Calculated properties

We ran DFT-PBEsol on Ta in Im-3m (+4.5% shear strain between [110] and [001]) and found that its density of states within about 0.2 eV of the Fermi level is 1.362 states/eV per atom, its mean Fermi velocity is 5.916 10⁵ m/s, its Drude plasma energy (mean over directions) is 9.092 eV, its resistivity times mean free path, ρλ (mean over directions) is 4.089 10⁻¹⁶ Ω m² and its shear stress is 3.623 GPa. Measurements on unstrained Ta (Im-3m) find a plasma energy of 6.2 eV.
When HfNi2Si2 in I4/mmm, no. 139 is calculated with TPSS, the density of states within about 0.2 eV of the Fermi level is 0.514 states/eV per atom.
We ran hybrid DFT (HSE06) on AlSnSbTe4 in R3m, no. 160 and found that its density of states within about 0.2 eV of the Fermi level is 0.047 states/eV per atom.
We ran AM05 on Sc4AuIn3 in P4/mmm, no. 123 and found that its density of states within about 0.2 eV of the Fermi level is 0.969 states/eV per atom.
We ran LAK on Ga2Al2N3Sb in Cmm2, no. 35 and found that its density of states within about 0.2 eV of the Fermi level is 0.281 states/eV per atom.
When Mo6GaSi in Pm-3, no. 200 is calculated with DFT-PBEsol, the density of states within about 0.2 eV of the Fermi level is 0.495 states/eV per atom, the shear modulus (Hill average) is 136.1 GPa, the Young's modulus (Hill average) is 347.3 GPa, the elastic constant C11 is 485.8 GPa, the elastic constant C12 is 144.4 GPa and the elastic constant C44 is 116.9 GPa.
When Ti6Si2As in P-62m, no. 189 is calculated with DFT-PBEsol, the density of states within about 0.2 eV of the Fermi level is 0.413 states/eV per atom, the shear modulus (Hill average) is 84.18 GPa, the Young's modulus (Hill average) is 213.0 GPa, the elastic constant C11 is 271.1 GPa, the elastic constant C12 is 97.99 GPa and the elastic constant C13 is 106.2 GPa.
We ran PBEsol+SOC on fluorite-type AuIn2 (-0.75% axial strain in the [110] direction) and found that its density of states within about 0.2 eV of the Fermi level is 0.351 states/eV per atom and its mean Fermi velocity is 11.05 10⁵ m/s.
We ran r2SCAN+rVV10 on SrAu2InSn in Imm2 and found that its density of states within about 0.2 eV of the Fermi level is 0.411 states/eV per atom.
We ran LDA (VWN) on Ta3Cr in P4/mmm, no. 123 (in the unit cell of Ta3W) and found that its density of states within about 0.2 eV of the Fermi level is 1.406 states/eV per atom, its mean Fermi velocity is 4.317 10⁵ m/s and its largest spin moment on one atom is 0.000 μB.
When La2ZnO2 in I4/mmm is calculated with DFT-PBEsol, the density of states within about 0.2 eV of the Fermi level is 0.581 states/eV per atom, the shear modulus (Hill average) is 22.06 GPa, the Young's modulus (Hill average) is 58.60 GPa, the elastic constant C11 is 112.7 GPa, the elastic constant C12 is 38.96 GPa and the elastic constant C13 is 35.99 GPa.
We ran LAK on TiPtSi in P6_3mc, no. 186 (in the unit cell of TiCoSi) and found that its density of states within about 0.2 eV of the Fermi level is 0.303 states/eV per atom.
We ran DFT-PBEsol on MoSiB4 in Immm, no. 71 and found that its density of states within about 0.2 eV of the Fermi level is 0.254 states/eV per atom, its shear modulus (Hill average) is 203.8 GPa, its Young's modulus (Hill average) is 478.8 GPa, its Drude plasma energy (mean over directions) is 6.148 eV, its resistivity times mean free path, ρλ (mean over directions) is 9.896 10⁻¹⁶ Ω m² and its Poisson's ratio (Hill average) is 0.175.
When Au4SrAs2 in R-3m is calculated with DFT-PBEsol, the density of states within about 0.2 eV of the Fermi level is 0.229 states/eV per atom, the shear modulus (Hill average) is 15.09 GPa, the Young's modulus (Hill average) is 42.56 GPa, the elastic constant C11 is 136.5 GPa, the elastic constant C12 is 105.3 GPa and the elastic constant C13 is 47.45 GPa.
We ran DFT (r2SCAN) on TaZr2 in P6/mmm, no. 191 and found that its density of states within about 0.2 eV of the Fermi level is 1.178 states/eV per atom and its mean Fermi velocity is 3.454 10⁵ m/s.
We ran vdW-DF-cx on LaZrCo2Pb2 in P-3m1 and found that its density of states within about 0.2 eV of the Fermi level is 0.638 states/eV per atom.
When CoPdAgIn in Pmmm, no. 47 (+1.5% [001]/[010] shear strain) is calculated with DFT (LDA) (remark: doubtful: it relaxed to a cell whose proportions differ from the given one's by over 8%), the density of states within about 0.2 eV of the Fermi level is 0.927 states/eV per atom, the mean Fermi velocity is 2.196 10⁵ m/s, the spin polarisation near the Fermi level is -71.33 %, the largest spin moment on one atom is 0.921 μB, the energy relative to the unstrained cell is 0.600 meV/atom and the shear stress is 0.859 GPa.
When Zr2Co in I4/mcm is calculated with r2SCAN+rVV10, the density of states within about 0.2 eV of the Fermi level is 1.068 states/eV per atom.
When manganese dioxide in Pnnm, no. 58 is calculated with DFT-PBEsol, the density of states within about 0.2 eV of the Fermi level is 0.241 states/eV per atom and the largest spin moment on one atom is 2.160 μB. Measurements on MnO2 (P42/mnm) find an ordered moment of 2.34 μB (for Mn).
When Ti2ZnGe in P4/mmm, no. 123 is calculated with hybrid DFT (HSE06), the density of states within about 0.2 eV of the Fermi level is 0.444 states/eV per atom, the mean Fermi velocity is 5.523 10⁵ m/s, the shear modulus (Hill average) is 80.01 GPa, the Young's modulus (Hill average) is 199.6 GPa, the elastic constant C11 is 206.2 GPa and the elastic constant C12 is 92.70 GPa.
We ran mTASK on WFe3Si2 in P4/mmm, no. 123 (+0.75% axial strain in the [100] direction) and found that its density of states within about 0.2 eV of the Fermi level is 0.364 states/eV per atom.
When AgGeSeS2 in C2/m (+3% biaxial strain in the (001) plane) is calculated with DFT (LDA), the density of states within about 0.2 eV of the Fermi level is 0.605 states/eV per atom.
When tantalum disilicide in Fddd, no. 70 (+6.75% [100]/[001] shear strain) is calculated with optPBE-vdW, the density of states within about 0.2 eV of the Fermi level is 0.279 states/eV per atom, the energy relative to the unstrained cell is 28.09 meV/atom and the shear stress is 8.678 GPa.
We ran WC on WMn2Pt in P4/mmm, no. 123 (+1.6% axial strain in the [110] direction) and found that its density of states within about 0.2 eV of the Fermi level is 0.823 states/eV per atom, its mean Fermi velocity is 3.627 10⁵ m/s, its spin polarisation near the Fermi level is -38.46 % and its largest spin moment on one atom is 1.313 μB.
We ran DFT (LDA) on NaRh3B in P6/mmm (on the lattice of NaPt3B) and found that its density of states within about 0.2 eV of the Fermi level is 1.129 states/eV per atom.
When ordered Hf0.75Ti0.25C in P4/mmm, no. 123 is calculated with WC, the density of states within about 0.2 eV of the Fermi level is 0.149 states/eV per atom.
We ran DFT-PBEsol on W2Co3Al in Cmmm, no. 65 and found that its density of states within about 0.2 eV of the Fermi level is 0.740 states/eV per atom.
We ran HISS on AuMg4 in I4/mmm, no. 139 and found that its density of states within about 0.2 eV of the Fermi level is 0.296 states/eV per atom.
When In3AuAs4 in I-42m, no. 121 is calculated with hybrid DFT (HSE06), the density of states within about 0.2 eV of the Fermi level is 0.425 states/eV per atom, the elastic constant C11 is 43.61 GPa, the elastic constant C12 is 77.05 GPa, the elastic constant C13 is 52.83 GPa, the elastic constant C33 is 83.57 GPa and the elastic constant C44 is 19.03 GPa.
We ran DFT-PBEsol on NbTi2InB in P4/mmm (on the lattice of HfTi2InB) and found that its density of states within about 0.2 eV of the Fermi level is 0.797 states/eV per atom, its Drude plasma energy (mean over directions) is 2.757 eV, its Drude plasma energy (in the basal plane) is 2.517 eV, its Drude plasma energy (along c) is 3.182 eV, its resistivity times mean free path, ρλ (mean over directions) is 15.49 10⁻¹⁶ Ω m² and its resistivity times mean free path, ρλ (in the basal plane) is 19.29 10⁻¹⁶ Ω m².
When Cu3Si2 in R-3m, no. 166 (+2.25% [0001]/[1-100] shear strain) is calculated with DFT (r2SCAN), the density of states within about 0.2 eV of the Fermi level is 0.251 states/eV per atom, the energy relative to the unstrained cell is 1.250 meV/atom and the shear stress is 1.429 GPa.
We ran MVS on ZrTa3Ge2 in I4mm, no. 107 and found that its density of states within about 0.2 eV of the Fermi level is 0.300 states/eV per atom.